DFT-LDA run on half-Heusler LuPtBi (F-43m), (110) surface, 4.6 Å film finished: electron work function = 3.9 eV
r2SCAN meta-GGA run on intermetallic CoAgSn2 (Pmn21), (010) slab, d_slab = 6.9 Å finished: electron work function = 4.5 eV
r2SCAN meta-GGA run on TiZrSe2Te2, neutral selenium-on-tellurium antisite (Se_Te) (next to 1 Ti and 2 Zr) in a sheet, calculated in a cell of 36 atoms (remark: doubtful) finished: electron work function = 5.1 eV
GGA-PBEsol run on face-centered cubic rhodium metal, (110) slab, d_slab = 5.3 Å finished: electron work function = 4.8 eV [experimental value: work function = 4.8 eV ((110) face)]
GGA-PBEsol run on TaB (Cmcm), (001) surface, 7.9 Å film finished: electron work function = 3.7 eV [experimental value: TaB (Cmcm): work function = 2.9 eV]
GGA-PBEsol run on iron nickel boride FeNiB2 (Pmn21), (010) slab, d_slab = 20.8 Å (remark: doubtful) finished: electron work function = 4.5 eV
GGA-PBE run on NiSb2 (Pnnm), (100) surface, 13.1 Å film finished: electron work function = 4.4 eV
GGA-PBE run on intermetallic NiAg3 (P4/mmm), (110) slab, d_slab = 8.0 Å finished: electron work function = 4.5 eV
GGA-PBE run on TiGeSi (F222), (110) surface, 6.4 Å film finished: electron work function = 4.6 eV
vdW-DF2 run on NiSi (Pmmn), (010) surface, 9.8 Å film finished: electron work function = 4.7 eV [experimental value: NiSi (Pnma): work function = 4.82 eV]
vdW-DF-cx run on MoN (molybdenum mononitride) (P63/mmc), (11-20) slab, d_slab = 7.1 Å finished: electron work function = 4.2 eV [experimental value: MoN (phase not stated): work function = 5.33 eV (capacitor top electrode material)]
r²SCAN+rVV10 run on WGe2 (tungsten digermanide) (I4/mmm), (001) slab, d_slab = 8.2 Å finished: electron work function = 4.7 eV
DFT-LDA run on intermetallic GaCo, slab model of the (110) surface, around 12 angstroms thick, outermost gallium swapped out for titanium finished: electron work function = 4.9 eV
GGA-PBEsol run on NbMo2, (10-10) film, about 12 Å thick ({211} on the underlying cubic axes), with Ta for the outermost Mo finished: electron work function = 3.9 eV
GGA-PBE run on Cu (copper) (Fm-3m), (001) slab, d_slab = 5.4 Å finished: electron work function = 4.5 eV [experimental value: work function = 4.59 eV (fcc, single crystal, (001) face)]
GGA-PBEsol run on fcc gold, (111) slab, d_slab = 11.8 Å finished: electron work function = 5.3 eV [experimental value: work function = 5.3 eV (single crystal, (111) face)]
GGA-PBEsol run on W3NbTe4Se4, 2D sheet finished: electron work function = 5.0 eV
r2SCAN meta-GGA run on tantalum molybdenum nitride TaMoN2 (P-3m1), (10-10) slab, d_slab = 9.9 Å finished: electron work function = 4.2 eV
GGA-PBE run on fluorite-type platinum dialuminide (Fm-3m), (111) slab, d_slab = 10.2 Å finished: electron work function = 4.2 eV
DFT-LDA run on magnesium titanium boride MgTiB4 (P6/mmm), (11-20) slab, d_slab = 6.0 Å finished: electron work function = 4.7 eV
GGA-PBEsol run on epsilon-iron, (11-20) slab, d_slab = 6.1 Å (remark: doubtful) finished: electron work function = 4.5 eV [experimental value: Fe (Im-3m): work function = 4.81 eV]
GGA-PBEsol run on WP2 (tungsten diphosphide) (Cmc21), (010) slab, d_slab = 5.6 Å finished: electron work function = 5.1 eV
PBEsol+D3(BJ) run on As (arsenic) (Cmce), 2D sheet, 4-layer slab (remark: doubtful: the k-mesh, or the interpolation on it, may be too coarse) finished: electron work function = 4.4 eV [experimental value: As (R-3m): work function = 3.75 eV (flagged relatively uncertain, photoemission)]
DFT-LDA run on manganese palladium germanide MnPdGe, slab model of the (10-10) surface, around 10 angstroms thick, outermost palladium swapped out for platinum finished: electron work function = 5.0 eV
GGA-PBEsol run on AgCuSn (I4/mmm), (001) surface, 12.8 Å film finished: electron work function = 4.4 eV
DFT-LDA run on manganese palladium telluride MnPdTe2 (P-3m1), (10-10) slab, d_slab = 7.1 Å finished: electron work function = 4.9 eV
r2SCAN meta-GGA run on SnHfS2Se2 (Pm), 2D sheet, 2-layer slab (remark: doubtful) finished: electron work function = 6.1 eV
GGA-PBE run on AgFeAs (P4/nmm), (001) surface, 12.0 Å film (remark: doubtful) finished: electron work function = 3.6 eV
GGA-PBE run on vanadium titanium germanide VTiGe2 (Immm), (100) slab, d_slab = 5.3 Å finished: electron work function = 4.2 eV
GGA-PBE run on TiAs (P63/mmc), (11-20) surface, 9.1 Å film finished: electron work function = 4.2 eV
PBE+D3 run on intermetallic Cu3Bi2 (P-3m1), 2D sheet, 3-layer slab finished: electron work function = 4.1 eV
r2SCAN meta-GGA run on LaRh2As2 (P4/nmm), (100) surface, 8.7 Å film finished: electron work function = 4.0 eV